Calculated properties

Crystal, Space group, System, Method, Remark, Result, measured
Cd7S5SeTe, R3m, under 3 GPa, MACE-MPA-0 (machine-learned potential), -, atomic volume 21.4 Å³ per atom, -
ordered GeSe0.5Te0.5, -, freestanding sheet, MS0, doubtful: the cell isn't fully relaxed, computed energy gap 0.77 eV, -
IrBiS, P213, -3.6% uniaxial strain along [001], r²SCAN+D3(BJ)+SOC, doubtful, orientationally averaged effective hole mass (harmonic average) 0.381 mₑ, -
BeSiSb2, Amm2, -, TM, -, atomic volume 24.0 Å³ per atom, -
Fe5Ge, P-3m1, -, LDA+SOC, -, computed energy gap 0.00 eV, -
HfSiC2, R3m, [0001] axis strained uniaxially by +1.5%, r²SCAN, -, average lateral strain -0.345 %, -
WRu3, Imm2, -, GAM, -, average DOS within approximately ±0.2 eV of the Fermi level 0.848 states/eV per atom; average Fermi velocity 4.400 10⁵ m/s, -
ordered MnCo2Si0.5Ge0.5, P4/mmm, -1% (001) biaxial strain, MACE-MPA-0 (machine-learned potential), -, atomic volume 11.3 Å³ per atom, -
C4H8N10O8, P-1, at 3 GPa, r²SCAN+D3(BJ), -, longest O–X distance (X = first-shell neighbor) 1.345 Å; ΔV/V0 -10.52 %, -
NbCoSe2, P-4m2, +2.4% biaxial strain in the (001) plane, rVV10, -, atomic volume 22.2 Å³ per atom, -
SnO, Pca21, [100] axis strained uniaxially by +3%, rev-vdW-DF2, -, electron effective mass 0.58 mₑ, -
γ-MnS, -, under 4.5 GPa, SevenNet-0 (machine-learned potential), not the ground state, atomic volume 20.8 Å³ per atom, MnS (F-43m) at ambient pressure: volume 21.95 Å³/atom (diffraction)